The (001) surface plane of CoCaN (space group P4$_{2}$/mmc, #131) (outermost layer half a plane of Ca, subsurface CoN) was studied in r²SCAN (remark: The ionisation energy lies outside the usual range, so it may be wrong), where its outward displacement of the outermost Ca atoms relative to the slab centre equals -0.27 angstrom.
BaMo$_{4}$O$_{16}$P$_{2}$ (space group I$\bar{4}$2m, #121) was studied in r²SCAN, where its V/N equals 13.7 A^3/atom. Experimentally, it has a volume of 13.55 Å³/atom (diffraction).
A missing S atom in zinc-blende ZnS (space group F$\bar{4}$3m, #216) (Δμ at the growth limit of lowest defect ΔH$_{f}$) was studied in r2SCAN with HSE06 band edges, where its E$_{form}$ at the VBM (q = +2) equals -1.13 eV, its E$_{form}$ at the VBM (q = +1) equals 0.86 eV, its E$_{form}$ at the VBM (q = 0) equals 2.17 eV, its E$_{form}$ at the VBM (q = -1) equals 5.10 eV, its E$_{form}$ at the VBM (q = -2) equals 8.14 eV and its E$_{form}$ at the VBM (q = -3) equals 12.50 eV.
Within r2SCAN+rVV10 with HSE06 band edges, a missing Cu atom in CuKS (space group Pnma, #62) (Δμ at the growth limit of lowest defect ΔH$_{f}$) is found to have a formation energy with the Fermi level at midgap of 0.94 eV.
Within HSE06, a S–S defect pair ($\mathrm{S_{O}}$–$\mathrm{S_{O}}$) in zinc oxide is found to have a total spin moment for q = +2 of 0 μB and a total spin moment for q = 0 of 0 μB.
Tm on K's site in K2ZrSi3O9 (space group P63/m) (in the growth that favours it most) was studied in r2SCAN with HSE06 band edges (remark: further charges may be stable), where its E$_{form}$ at the VBM (q = +2) equals -5.96 eV, its E$_{form}$ at the VBM (q = +1) equals -0.83 eV and its E$_{form}$ at the VBM (q = 0) equals 5.12 eV.
A Ga interstitial in AlGa$_{2}$N$_{3}$ (space group Imm2, #44) was studied in r2SCAN with HSE06 band edges, where its 0–0 transition energy for hole capture starting from charge state +1 equals 2.60 eV, its Franck–Condon shift for hole capture at charge +1 equals 0.97 eV, its average phonon energy for hole capture in charge state +1 equals 55 meV, its Huang–Rhys factor (lower bound) for hole capture in the +1 charge state equals 17.7, its classical activation barrier to radiationless hole capture at a centre of charge +1 equals 0.68 eV and its photoluminescence peak energy for radiative recombination of a valence-band hole with the defect in charge state +1 equals 1.63 eV.
Within DD-RSH-CAM, Nd on the Pd site in vysotskite (palladium sulfide) (space group P4$_{2}$/m, #84) (Wyckoff position 4j (0.47, 0.26, 0)) (remark: 4f levels left out) is found to have a (0/+) CTL above the VBM of 0.75 eV and a (0/+) CTL below the CBM of 0.02 eV.